DFT results

Q: What does PBEsol give for BaSrZr₂O₆ (#123) (at 4.5 GPa) (remark: doubtful)?
A: The hole mass (harmonic mean over directions) is 1.192 m_e.

Q: What does PBEsol give for In2Ga3N5 (R3m)?
A: The elastic constant C33 is 336.9 GPa, the elastic constant C44 is 59.27 GPa, the Poisson's ratio (Hill average) is 0.301, the Vickers hardness (empirical estimate) is 11.10 GPa, the longitudinal speed of sound in a polycrystal is 6.293 km/s and the transverse speed of sound in a polycrystal is 3.360 km/s.

Q: What does WC give for elpasolite CLLC (#225)?
A: The calculated smallest direct gap is 4.529 eV.

Q: What does PBE give for Ta2O5 (Pmm2)?
A: The calculated band gap is 2.00 eV.
Experimentally, Ta2O5 (Amm2) has a band gap of 4.0 eV (powder, diffuse reflectance).

Task: estimate the r2SCAN result for PbSi3C2Ge2 (P3m1).
Answer: density of states within about 0.2 eV of the Fermi level 0.164 states/eV per atom

Task: estimate the PBEsol result for HfTa (Cmmm).
Answer: density of states at the Fermi level 1.655 states/eV per atom, mean Fermi velocity 4.201 10⁵ m/s, shear modulus (Hill average) 37.50 GPa, Young's modulus (Hill average) 103.9 GPa, Poisson's ratio (Hill average) 0.385 and longitudinal speed of sound in a polycrystal 3.595 km/s

Task: estimate the PBEsol result for Co10Pd5Ni (Pm).
Answer: magnetic moment 1.27 μB/atom

Q: What does PBEsol give for MgZrTiO₅ (#38) (+1.5% shear strain between [100] and [010])?
A: The calculated band gap is 3.04 eV.

Task: estimate the PBEsol result for MnFeNi₆ (#225) (-2.25% biaxial strain in the (001) plane, other dimensions held).
Answer: density of states within about 0.2 eV of the Fermi level 0.823 states/eV per atom, spin polarisation near the Fermi level -23.63 %, largest spin moment on one atom 3.045 μB, energy relative to the unstrained cell 17.59 meV/atom and mean in-plane stress, positive in tension -11.98 GPa

Q: What does PBEsol give for BaNiSnTe₄ (#82) (remark: doubtful: it includes the strain energy of another functional's geometry)?
A: The formation energy is -0.50 eV/atom.

Task: estimate the PBEsol result for PdPtGeSi (Pm) (at 2.5 GPa).
Answer: lattice constant a 5.658 Å, lattice constant b 3.556 Å, lattice constant c 6.023 Å, density 11.02 g/cm³, mean distance to the nearest neighbour 2.452 Å and shortest distance from Ge to its first shell of neighbours 2.475 Å

Task: estimate the r2SCAN result for CsTiCl₃ (cesium titanium trichloride) (#194).
Answer: density of states within about 0.2 eV of the Fermi level 0.465 states/eV per atom and spin polarisation near the Fermi level 99.97 %

Task: estimate the PBE result for InGa₃N₄ (#221) (remark: doubtful).
Answer: density of states within about 0.2 eV of the Fermi level 0.083 states/eV per atom

Task: estimate the PET-MAD-S 1.6+D3(BJ) (machine-learned potential) result for GaS (gallium(II) sulfide) (#166) (-3% uniaxial strain along [1-100]).
Answer: volume 21.1 Å³/atom
Experiment gives unstrained GaS (P63/mmc) a volume of 21.57 Å³/atom (diffraction).

Q: What does LDA give for Ga₄Te₂SeS (#6)?
A: The hole mass (harmonic mean over directions) is 0.242 m_e.

Q: What does r2SCAN give for LiMg2Pt (Fm-3m) (+1% biaxial strain in the (001) plane) (remark: without LO-TO splitting)?
A: The highest zone-center phonon is 368 cm-1.